half-Heusler HfNiSn: calculated and measured properties

Volume
- lab: 18.77 Å³/atom (diffraction)
- lab: 18.76 Å³/atom (diffraction)
- calculated, PBE+D3: 18.57 Å³/atom
- calculated, PBEsol: 18.31 Å³/atom
- calculated, PBE: 19.09 Å³/atom
- calculated, r2SCAN: 18.7 Å³/atom
- calculated, PBE0: 18.66 Å³/atom
- calculated, HSE06: 18.67 Å³/atom
- calculated, B3LYP: 19.31 Å³/atom
- calculated, SCAN: 18.3 Å³/atom
- calculated, LDA: 17.93 Å³/atom
- calculated, MS2: 18.31 Å³/atom
- calculated, rev-vdW-DF2: 18.71 Å³/atom
- calculated, r2SCAN+D4: 18.58 Å³/atom
- calculated, SevenNet-0 (machine-learned potential): 19.04 Å³/atom
- calculated, RPBE: 19.58 Å³/atom

Band gap
- lab: 0.49 eV (roughly, above 200 K, from the activation of conduction, on a single crystal)
- lab: 0.22 eV (half-Heusler, approximate, undoped)
- calculated, RPBE: 0.38 eV
- calculated, PBE+SOC: 0.36 eV
- calculated, MS2: 0.40 eV
- calculated, PBE0: 1.08 eV
- calculated, GW (G0W0 from PBE): 0.96 eV
- calculated, r2SCAN: 0.50 eV
- calculated, optB86b-vdW: 0.39 eV
- calculated, LDA: 0.40 eV
- calculated, GW (G0W0 from LDA): 0.76 eV
- calculated, PBE: 0.37 eV
- calculated, r2SCAN+rVV10, corrected for spin-orbit coupling: 0.44 eV
- calculated, HSE06: 0.47 eV
- calculated, GW (G0W0 from PBEsol): 0.86 eV
- calculated, PBEsol: 0.38 eV